Computed values

BLYP run on C3NbTa2 (space group P-3m1, #164), (10-10) surface plane, film 10.9 angstroms in thickness (remark: doubtful: it includes the strain energy of another functional's geometry) finished: specific surface energy = 2.6 J m⁻²
DFT-r2SCAN run on Al2NiPt (space group P21, #4), (100) surface plane, film 9.5 angstroms in thickness (remark: doubtful: it includes the strain energy of another functional's geometry) finished: specific surface energy = 1.7 J m⁻²
DFT-PBEsol run on AuPt (space group R-3m, #166), (10-10) surface plane, film 6.5 angstroms in thickness finished: specific surface energy = 1.6 J m⁻²
PET-MAD-S 1.6 (machine-learned potential) run on BiLi2NbO6 (space group R3, #146), Mo_Bi center, 1 of 4 replaced finished: substitution energy = -5.7 eV
DFT-r2SCAN run on Al4GeO8 (space group C2/m, #12) finished: calculated maximum gap around the Fermi energy = 4.768 eV, calculated HOMO-LUMO energy gap ΔEHL = 4.768 eV
DFT-PBEsol run on 2H delafossite copper indium oxide, Li_i⁰ center, 32-atom supercell finished: maximum host-atom displacement Δr_max = 0.347 Å
DFT-PBE run on cubic dititanium carbide, (001) surface plane, film 4.3 angstroms in thickness finished: avg. NN distance rNN = 2.093 Å, vertical distance between the film's topmost and bottommost nuclei = 2.331 Å, minimum interatomic distance = 2.083 Å
PET-OMAD-S (machine-learned potential) run on Cu2SeTe (space group Pmm2), neutral Se vacancy, 32-atom cell, from the pure elements (remark: doubtful: it includes the strain energy of another functional's geometry) finished: energy of formation = 1.1 eV
DFT-PBEsol run on CoNi (space group P-6m2, #187), (11-20) surface plane, film 8.6 angstroms in thickness finished: DOS within ~0.2 eV of EF = 1.312 states/eV per atom, near-EF spin polarization = -79.61 %, largest single-site spin moment (m_max) = 1.979 Bohr magnetons
DFT-PBEsol run on ilmenite magnesium titanate, (11-20) surface plane, film 10.1 angstroms in thickness finished: avg. NN distance rNN = 1.884 Å, vertical distance between the film's topmost and bottommost nuclei = 9.493 Å, minimum interatomic distance = 1.742 Å
DFT (LDA) run on AsIn6Sb5 (space group P3m1, #156), V_In⁰ center (site 1 of 6), 36-atom supercell (remark: doubtful: the moment doesn't fit the electron count, so bands are partly filled on this k-mesh) finished: net magnetic moment of the simulation cell (spin only) = 0.636 Bohr magnetons, largest single-site spin moment (m_max) = 0.104 Bohr magnetons
DFT-PBE run on Ba2O6TaTi (space group P4/mmm, #123) finished: DOS within ~0.4 eV of EF = 0.234 states/eV per atom
HSE06@PBE run on trigonal Se (space group P3221), Te substituting for Se, 1 in 27 finished: calculated maximum gap around the Fermi energy = 0.835 eV, calculated HOMO-LUMO energy gap ΔEHL = 0.835 eV [measured: undoped Se (gray, helical chains, P3121): band gap = 1.84 eV]
PET-MAD-S 1.6 (machine-learned potential) run on WMo2N3 (space group P-6m2) finished: compression modulus = 296 GPa
HSE06@PBE run on AlGaIn2O6 (space group R3, #146) finished: calculated maximum gap around the Fermi energy = 3.482 eV, calculated HOMO-LUMO energy gap ΔEHL = 3.482 eV
PBE+D3(BJ) run on BrClN2Zr2 (space group R3m, #160) finished: volume per atom = 18 A^3/atom
DFT-PBEsol run on Sc4Pd3PtSb4 (space group P-43m) finished: isotropic shear modulus μ (Hill approximation) = 52.91 GPa, Hill Young's modulus EH = 137.5 GPa, maximum phonon frequency at Γ (simulation cell) = 247.4 cm-1, energy relative to the composition-weighted average of ScPdSb and ScPtSb in their F-43m forms = 1.363 meV/atom, Hill-averaged Poisson ratio = 0.300, longitudinal sound speed in the polycrystalline material = 4.852 km/s
DFT-PBEsol run on Hg2Mg2SeTe3 (space group Pm, #6) finished: lattice constant a = 7.753 Å, unit-cell parameter b = 4.532 Å, lattice constant c = 7.825 Å, mass density = 5.843 g/cm³, avg. NN distance rNN = 2.703 Å, conventional unit-cell parameter β = 109.6 degrees
DFT-r2SCAN run on S5Se3Sn2Zr2 (space group Cm, #8), Se_Sn⁰ center (next to 4 S and 2 Se), 24 atoms per supercell, pure elements as reference finished: energy of formation = 2.2 eV
PBE+D3(BJ) run on InGaO3 (space group Cm), As substituting for O (next to 2 Ga), 1 in 18 finished: calculated maximum gap around the Fermi energy = 0.330 eV, calculated HOMO-LUMO energy gap ΔEHL = 0.000 eV [measured: undoped InGaO3 (β-Ga2O3 type, C2/m): band gap = 3.3 eV (approximate)]
DFT-r2SCAN run on InGaPAs (space group R3m) (remark: doubtful: the gap is so narrow that the bands may be crossed or inverted) finished: calculated direct band gap = 0.100 eV
HSE06@PBE run on GaN3Y2 (space group P3m1, #156), V_Y⁰ center (site 2 of 2), 24-atom supercell finished: calculated HOMO-LUMO energy gap ΔEHL = 0.782 eV, net magnetic moment of the simulation cell (spin only) = 3 Bohr magnetons, largest single-site spin moment (m_max) = 0.245 Bohr magnetons
DFT-PBEsol run on Ta2HfSi6 (space group C222), (001) surface, 13.3 Å film finished: vacuum work function = 4.2 eV
DFT-PBEsol run on N3VZr2 (space group P-3m1, #164) (remark: doubtful) finished: stiffness matrix element C33 = 441.3 GPa, stiffness matrix element C44 = 199.5 GPa, Hill-averaged Poisson ratio = 0.262, longitudinal sound speed in the polycrystalline material = 8.264 km/s, S-wave velocity of the polycrystalline material = 4.691 km/s, elastic Debye temperature θD = 705.0 K
DFT-PBEsol run on As2FeRbZr (space group I-4m2, #119), (100) surface plane, film 6.3 angstroms in thickness finished: specific surface energy = 1.0 J m⁻²
DFT-PBEsol run on KNdTe2 (space group R-3m), (11-20) surface, 4.6 Å film finished: DOS within ~0.2 eV of EF = 1.774 states/eV per atom, near-EF spin polarization = 99.97 %, largest single-site spin moment (m_max) = 3.002 Bohr magnetons
DFT-PBEsol run on CuO2Ti (space group R-3m, #166), (11-20) surface plane, film 8.7 angstroms in thickness finished: specific surface energy = 1.2 J m⁻²
DFT-r2SCAN run on O4TaW (space group Cmmm, #65), (010) surface plane, film 7.0 angstroms in thickness finished: vacuum work function = 5.3 eV
optB88-vdW run on Mo2NbSe8W (space group P-6m2, #187), W_Mo⁰ center, 36 atoms per supercell, pure elements as reference (remark: doubtful: it includes the strain energy of another functional's geometry) finished: energy of formation = 0.3 eV
DFT-PBEsol run on CoFe (space group Pm-3m, #221) (remark: doubtful) finished: volume per atom = 10 A^3/atom [measured: volume = 11.66 Å³/atom (diffraction)]
DFT-PBEsol run on ordered Nb0.5Ta0.5Si (space group Pmm2, #25), Pb_Ta center, 1 of 8 replaced finished: substitution energy = 3.5 eV
DFT-PBEsol run on Al5AsN2P2 (space group R3m, #160), (11-20) surface plane, film 5.4 angstroms in thickness finished: conduction band minimum below the vacuum level = 4.7 eV